When AlGaN2 in P3m1 (-1% biaxial strain in the (0001) plane) is calculated with PBE+D3(BJ), the direction-averaged hole mass m_h (harmonic mean) is 0.612 m_e.
When Ge5N8Si in R-3m (+1.5% biaxial strain in the (11-20) plane) is calculated with PBE, the lattice constant a is 5.884 Å, the lattice constant c is 14.46 Å, the theoretical density is 5.840 g/cm^3, the mean nearest-neighbour (NN) spacing is 1.947 Å, the distance from silicon to the closest atom in its first coordination shell is 1.947 Å and the maximum distance from Si to its first-shell neighbors is 1.958 Å.
When C3Nb2Ta in Immm is calculated with r2SCAN, the E_f is -0.71 eV atom⁻¹.
We ran LDA on O3PbTi in Pm-3m (at 20 GPa) and found that its calculated E_gap is 1.32 eV.
In the lab, AuSn4 (Aea2) shows a volume of 24.84 Å³/atom (diffraction). When eta-AuSn4 in Ccce is calculated with r2SCAN, the cell volume per atom is 25.4 Å³ per atom.
When Cu4InBi in P-6m2 is calculated with PET-OMat-S (machine-learned potential), the cell volume per atom is 17.1 Å³ per atom.
When BiCr2O6Sr in R3 is calculated with r2SCAN, the magnetic moment is 0.50 Bohr magnetons per atom.
When InAlO3 in R3 (+2.25% biaxial strain in the (0001) plane) is calculated with LDA, the electron band mass is 0.26 m_e.